## Ca₃NiRhO₆ [#167]
r²SCAN results
largest spin moment on one atom: 1.560 μB

## CoSn [#221]
LDA results
elastic Debye temperature: 250.5 K

## Ge₂Sn₃SiN₈ [#6], (100) plane strained biaxially by -1.5%
GGA-PBE results
energy relative to the unstrained cell: 4.847 meV/atom
mean in-plane stress, positive in tension: -3.467 GPa

## Al₃GaS₆ [#146], ε_[0001] = +2.25%, uniaxial
GGA-PBE results
static dielectric constant: 20

## CaNi₆As₄ [#187]
GGA-PBE results
largest spin moment on one atom: 0.000 μB

## Ga₂Sb₂PAs₃ [#8]
PBE+D4 results
theoretical band gap: 0.0 eV

## zirconium titanate [#123]
r²SCAN results
electron effective mass: 1.94 m_e

## La2RuInO6 [I4/m]
r²SCAN results
volume: 13 Å³/atom

## Mg₂Co₃O₅ [#44]
TPSS results
remark: doubtful
magnetic moment: 0.3 μB/atom

## Ga₃PAsSb [#156]
PET-MAD-S 1.6 (machine-learned potential) results
volume: 24 Å³/atom

## V₂CP [#123]
RPBE results
density of states within about 0.2 eV of the Fermi level: 0.790 states/eV per atom
mean Fermi velocity: 4.041 10⁵ m/s

## α-caesium lead iodide
r²SCAN results
electron effective mass: 0.18 m_e

## ZrCoSb [F-43m], on the lattice of ZrCoBi
GGA-PBE results
largest spin moment on one atom: 0.000 μB

## CdHg₄Te₅ [#119]
PET-OMat-S+D3(BJ) (machine-learned potential) results
formation energy: -0.1 eV/atom

## MgNiFe₄O₈ [#160], under +3.38% shear between [112̄0] and [0001]
GGA-PBE results
remark: doubtful
magnetic moment: 0.8 μB/atom
measured: MgNiFe4O8 (alloy, Fd-3m): saturation moment per atom = 0.2132 μB (nanostructure, 5 K, SQUID saturation magnetization)

## CdHgSe₂ [#115]
GGA-PBEsol results
density: 6.841 g/cm³
mean distance to the nearest neighbour: 2.643 Å
lattice constant a: 4.328 Å
lattice constant c: 6.103 Å
mean distance from the Se site to its 4 nearest neighbours: 2.648 Å

## 6H-carborundum
GGA-PBEsol results
volume: 10 Å³/atom
measured: volume = 10.36 Å³/atom (6-layer polytype, diffraction)

## CdBe₃S₂Se₂ [#156], at 8 gigapascals
GGA-PBE results
volume: 17 Å³/atom

## WS3 [P-421m]
LDA results
volume: 28 Å³/atom

## ScBi₂SbTe₆ [#160]
r²SCAN+rVV10 results
remark: doubtful: it includes the strain energy of another functional's geometry
formation energy: -0.5 eV/atom

## H2NiSO5 [C2/c], -1% uniaxial strain along [001]
GGA-PBE results
remark: doubtful
electron effective mass: 4.18 m_e

## InGa2P3 [P3m1]
GGA-PBEsol results
volume: 22 Å³/atom

## Cu₂Mn₂AsSb [#11], -4.5% [100] uniaxial strain, lateral dimensions fixed
SevenNet-0 (machine-learned potential) results
energy relative to the unstrained cell: 14.12 meV/atom
uniaxial stress, positive in tension: -7.154 GPa

## HfVW [#74]
PET-OMat-S (machine-learned potential) results
bulk modulus: 171 GPa